LaFeO3 (P4/mbm)
functional: TM
density of states within about 0.2 eV of the Fermi level: 0.546 states/eV per atom
spin polarisation near the Fermi level: -60.87 %
largest spin moment on one atom: 2.639 μB
experiment: LaFeO3 (orthorhombic perovskite, Pnma): ordered moment 4.6 μB (for Fe)

cubic InTe (Fm-3m, No. 225), -1.2% [111] uniaxial strain
functional: GGA-PBEsol
density of states within about 0.2 eV of the Fermi level: 0.449 states/eV per atom
mean Fermi velocity: 10.34 10⁵ m/s
energy relative to the unstrained cell: 0.598 meV/atom
uniaxial stress, positive in tension: -0.463 GPa

sellaite (MgF2), (001) in-plane biaxial strain of -1%
functional: CHGNet 0.3.0 (machine-learned potential)
lowest optical phonon at the zone centre (negative if imaginary): 84.55 cm⁻¹

cubic Cu6SiO8 (F-43m, No. 216)
functional: LDA
magnetic moment: 0.00 μB per atom

monoclinic Ti2Ta2Nb2C3 (C2/m, No. 12)
functional: r2SCAN-L
density of states within about 0.2 eV of the Fermi level: 0.529 states/eV per atom

orthorhombic Ir3SiO8 (Immm, No. 71)
functional: HSE
formation energy: -1.18 eV per atom

hexagonal CdScAu (P-62m, No. 189)
functional: PET-OMat-S (machine-learned potential)
elastic constant C44: 41.90 GPa
Poisson's ratio (Hill average): 0.335
longitudinal speed of sound in a polycrystal: 3.706 km/s
transverse speed of sound in a polycrystal: 1.847 km/s
elastic Debye temperature: 225.1 K

triclinic ordered Rb0.5K0.5C (P-1, No. 2)
functional: PBEsol+D3
remark: doubtful: it includes the strain energy of another functional's geometry
energy relative to the Pmmn order: 27.55 meV/atom

rhombohedral Sn5S6 (R-3m, No. 166)
functional: rev-vdW-DF2
formation energy: -0.52 eV per atom

tetragonal CaSnO3 (P4/mbm, No. 127)
functional: TASK
onset of strong absorption (10 per μm): 5.254 eV
reflectance at 589 nm: 8.542 %
refractive index at 589 nm: 1.826
extinction coefficient at 589 nm: 0.000
refractive index at 193 nm: 2.069
extinction coefficient at 193 nm: 0.278

tetragonal La3Mg4Tb (P4/mmm, No. 123)
functional: GGA-PBEsol
density of states within about 0.2 eV of the Fermi level: 1.733 states/eV per atom
spin polarisation near the Fermi level: -41.67 %
largest spin moment on one atom: 5.922 μB

marcasite-type NiSe2 (Pnnm, No. 58)
functional: r2SCAN+SOC
volume: 17.9 Å³ per atom
experiment: NiSe2 (Pa-3): volume 17.67 Å³/atom (diffraction)

monoclinic Pt3Ni5Ge3Si5 (Cm, No. 8)
functional: HSE
formation energy: -0.55 eV per atom

monoclinic TiVCr2N4 (Pm, No. 6)
functional: GGA-PBEsol
remark: doubtful: it relaxed to a cell whose proportions differ from the given one's by over 8%
magnetic moment: 0.35 μB per atom

hexagonal HfClI3 (P6_3mc, No. 186)
functional: GW (G0W0 from r2SCAN)
theoretical smallest direct gap: 5.723 eV

Mg2Ga (P-62c)
functional: HSE
density of states within about 0.4 eV of the Fermi level: 0.272 states/eV per atom

wurtzite CdS (P6_3mc, No. 186), +4.5% shear deformation between [0001] and [11-20]
functional: LDA
energy relative to the unstrained cell: 2.300 meV/atom
shear stress: 0.681 GPa

tetragonal SiH8 (I-4m2, No. 119), at p = 2 GPa
functional: rev-vdW-DF2
lowest optical phonon at the zone centre (negative if imaginary): 87.00 cm⁻¹

rhombohedral ordered Cs0.75K0.25F (R3m, No. 160)
functional: r²SCAN
electron effective mass: 0.47 electron masses

triclinic GaSeS (P1, No. 1)
functional: r²SCAN
remark: doubtful
static dielectric constant: 9.7

hexagonal Mg2PdAl (P6_3/mmc, No. 194)
functional: OFR2
formation energy: -0.49 eV per atom

hexagonal LuAg2 (P6/mmm, No. 191)
functional: HSE
lowest optical phonon at the zone centre (negative if imaginary): 60.77 cm⁻¹

Mg2Zn4Se5Te (Cm), -1% biaxial strain in the (100) plane
functional: M11
theoretical band gap: 7.13 eV

Zr3Ta5N6 (C2/m), on the lattice of Ta5Nb3N6
functional: r²SCAN
bulk modulus: 350 GPa